According to LDA, ordered Ge₀.₃₇₅Si₀.₆₂₅ (#160) has a cell volume per atom of 20 Å3/atom.
According to SCAN+rVV10, YTaO₄ (#119) (remark: doubtful) has a me* of 0.50 m0.
At the SevenNet-l3i5 (machine-learned potential) level, B₇P₂Bi₃Sb₂ (#160) (at p = 2.5 GPa) (remark: without LO-TO splitting) shows a highest phonon wavenumber at q = 0 (without LO–TO splitting) of 749 cm-1.
According to HSE06, Pd₂B (#58) (-1.2% (100) biaxial strain) (remark: without LO-TO splitting) has a highest phonon wavenumber at q = 0 (without LO–TO splitting) of 587 cm-1.
According to LDA, Tl2NaIrF6 (Fm-3m) has a cell volume per atom of 14 Å3/atom.
At the rigid-ion Morse (force field) level, ordered Ba₀.₅Sr₀.₂₅Ca₀.₂₅O (#10) (sheared by +1.8% between the [100] and [010] axes) shows an elastic strain energy of 0.676 meV atom⁻¹ and a tangential stress of 0.678 GPa.
According to EAM (force field), Ta2FeCoPt4 (Cmmm) (on the lattice of Ta2FeCoNi4) (remark: without LO-TO splitting) has a highest phonon wavenumber at q = 0 (without LO–TO splitting) of 307 cm-1.
According to r²SCAN, ordered Zn₀.₅Cd₀.₅Cl₂ (#17) has a computed smallest direct gap of 4.095 eV.
At the HSE06 level, ZrTi3C4 (I4/mmm) shows a density of states N(E) averaged over approximately EF ± 0.2 eV of 0.097 states/eV per atom.
According to HSE06, MgCd₃Hg₂S₆ (#156) has a computed smallest direct gap of 1.356 eV.
According to LDA, HgHfI₆ (#148) has a cell volume per atom of 34 Å3/atom.
At the revTPSS level, Pb₂CaMoO₆ (#12) shows a me* of 0.77 m0.
According to PET-OMAD-S (machine-learned potential), oP10-FeB₄ has a bulk modulus B of 262 GPa. Experimentally, it has a bulk modulus of 252 GPa (orthorhombic Pnnm, 300 K, single crystal X-ray diffraction in diamond anvil cell).
According to r²SCAN, B19 TiAu (#51) has a cell volume per atom of 17 Å3/atom. In the lab, TiAu (Pm-3m) shows a volume of 17.23 Å³/atom (diffraction).
According to PBEsol, Ta₂Ti₂MoP₅ (#187) has a minimum optical phonon frequency ω_min at the Γ point (imaginary modes negative) of 82.93 cm-1.
At the MACE-MPA-0 (machine-learned potential) level, CaZrP₂O₈ (#12) shows a cell volume per atom of 14 Å3/atom.